Calculated properties

* CuCrO2 (Cmcm): MACE-MPA-0+D3(BJ) (machine-learned potential) (remark: doubtful) volume 11 Å³ per atom [lab value: CuCrO2 (R-3m): volume = 10.91 Å³/atom (diffraction)]
* VF5 (P4/n), at 1.5 GPa: rVV10 volume 13 Å³ per atom [lab value: VF5 (Pnma) at ambient pressure: volume = 14.16 Å³/atom (diffraction)]